Simulation summary

WPt (R-3m); PBE; N(E) within ~0.2 eV of EF: 0.848 states/eV per atom; Fermi velocity averaged over the Fermi surface: 6.084 10⁵ m/s
Y2NiSiO6 (P4/mmm); PET-OMat-S (machine-learned potential); average volume per atom: 10.4 Å³ per atom
Ti2WRu3 (Cmmm), -1% uniaxial strain along [100]; PBE; a-axis length: 4.361 Å; lattice constant b: 13.26 Å; lattice constant c: 3.059 Å; calculated density: 10.94 g/cm3; nearest-neighbor distance averaged over all atoms: 2.664 Å; shortest Ti–X distance (X in the first shell): 2.664 Å
BN, freestanding sheet; HSEsol; theoretical minimum vertical band gap: 6.055 eV
TiSiO4 (P63mc); HSE06; theoretical band gap Eg: 5.79 eV
Mg3PAs (Cmme), uniaxial ε_[001] = +2.4%, ε⊥ = 0; PET-OMAD-S+D3(BJ) (machine-learned potential); strain energy: 4.131 meV per atom; uniaxial tensile stress (negative in compression): 2.525 GPa
CdGePAs (R3m); PET-OMAD-S (machine-learned potential); lowest ω_opt(Γ) (< 0 if imaginary): 45.08 cm^-1
Cs2ClBr (P4/mmm); LDA; average volume per atom: 33.8 Å³ per atom
Cd3S2Te (C2/m); PBEsol; N(E) within ~0.4 eV of EF: 0.151 states/eV per atom
Al2AsSb (P-4m2); PBE; electron effective mass m*: 0.10 mₑ
WMoN2 (P-3m1); PET-OMAD-S (machine-learned potential) (remark: without LO-TO splitting); highest-frequency Γ mode without LO–TO splitting: 636 cm^-1
hexagonal ErSi2, -1% strain applied along the [0001] axis; PBEsol; average volume per atom: 17.7 Å³ per atom
WReSe4 (P-6m2), 1 GPa; rVV10; a-axis length: 3.357 Å; lattice constant c: 12.83 Å; calculated density: 9.098 g/cm3; nearest-neighbor distance averaged over all atoms: 2.562 Å
SiGe (C2/c), at 0.5 GPa; GFN1-xTB (tight binding); directionally averaged hole effective mass (harmonic mean): 0.180 mₑ
ZrGa3 (Pm-3m); PBEsol; lowest ω_opt(Γ) (< 0 if imaginary): 117.9 cm^-1
high quartz (SiO2), 4 GPa; PBE (remark: doubtful); directionally averaged hole effective mass (harmonic mean): 3.060 mₑ
MoSTe (R3m); PBE+D3(BJ); ΔEf: -0.59 eV/atom
WReS2Se2 (P-6m2), 6 GPa; SCAN; degree of spin polarisation around EF: 22.87 %; max. atomic spin moment ms: 0.535 μB
PbSrZr2O6 (P4/mmm); r²SCAN (remark: doubtful); directionally averaged hole effective mass (harmonic mean): 1.512 mₑ
fluorite-type CuAl2; PBE; average volume per atom: 16.2 Å³ per atom; vs experimental value: CuAl2 (I4/mcm): volume 14.96 Å³/atom (diffraction)
KScO2 (R-3m), -3% strain applied along the [1-100] axis; PET-MAD-S 1.6 (machine-learned potential); average volume per atom: 13.4 Å³ per atom
MgZn2O3 (I-4m2), +0.5% (100) biaxial strain; rigid-ion Morse (force field); average volume per atom: 11.9 Å³ per atom
KNa4LiSb2 (R-3m); SevenNet-0+D3(BJ) (machine-learned potential); elastic stiffness coefficient c44: 7.41 GPa; Poisson's ratio (Hill): 0.315; longitudinal sound velocity vl (polycrystalline): 3.388 km s⁻¹; shear sound speed (polycrystalline): 1.760 km s⁻¹; Debye temperature from elastic wave velocities: 191.8 K
MnAu (Pm-3m); LDA+SOC; net spin moment: 0.00 μB per atom